First-principles data

Calculations on tetragonal PbPdBN (P4/nmm, tetragonal) with PBEsol yield a volume per atom of 14.5 Å³/atom.
Calculations on triclinic Cu2HgGeSe2Te2 (P1, triclinic) with PET-MAD-S 1.6 (machine-learned potential) yield a volume per atom of 26.0 Å³/atom.
Calculations on tetragonal La2Bi2O4I3Br (I4mm, tetragonal) with MACE-MPA-0+D3(BJ) (machine-learned potential) yield a volume per atom of 23.9 Å³/atom.
Calculations on rhombohedral perovskite potassium niobium oxide with PET-OMat-S (machine-learned potential) yield a volume per atom of 13.7 Å³/atom. In the lab, KNbO3 (P4mm) shows a volume of 12.98 Å³/atom (diffraction).
With HSE06, we obtain for CsCl-type LaIn (Pm-3m) a volume per atom of 30.9 Å³/atom.
Calculations on cubic Cu3IrCd8 intermetallic (Pm-3m, cubic) with optB88-vdW yield a volume per atom of 20.3 Å³/atom.
Calculations on hexagonal rubidium sodium phosphide Rb2NaP (P6_3/mmc, hexagonal) with BLYP+D3(BJ) yield a volume per atom of 31.9 Å³/atom.
Calculations on bcc magnesium metal with vdW-DF2 yield a volume per atom of 22.6 Å³/atom. Experiment gives Mg (P63/mmc) a volume of 23.24 Å³/atom (diffraction).
Calculations on hexagonal scandium sulfide Sc2S (P6_3mc, hexagonal) (pressure: 2 GPa) with MS0 yield a volume per atom of 20.4 Å³/atom.
Calculations on Ba4TiRu3O12 (R-3m) (at 2.5 GPa) with MACE-MPA-0 (machine-learned potential) yield a volume per atom of 13.8 Å³/atom.
Calculations on trigonal niobium tin platinum sulfide NbSnPtS6 (P3m1, trigonal) with r2SCAN+rVV10 yield a volume per atom of 20.5 Å³/atom.
With HSE06+D3(BJ), we obtain for Pd3V2S8 (P-3m1) a volume per atom of 21.2 Å³/atom.
Calculations on cubic MnTiF6 (manganese(II) hexafluorotitanate) (Fm-3m, cubic) with LDA yield a volume per atom of 14.7 Å³/atom.
Calculations on orthorhombic Ti7CoCu8 intermetallic (Pmm2, orthorhombic) with MACE-MPA-0 (machine-learned potential) yield a volume per atom of 14.1 Å³/atom.
With r²SCAN, we obtain for LaCoSi2 (Cmcm) a volume per atom of 17.9 Å³/atom.
With CHGNet 0.3.0 (machine-learned potential), we obtain for trigonal barium strontium rhodium oxide Ba3SrRh2O9 (P-3m1, trigonal) (pressure: 6 GPa) a volume per atom of 15.4 Å³/atom.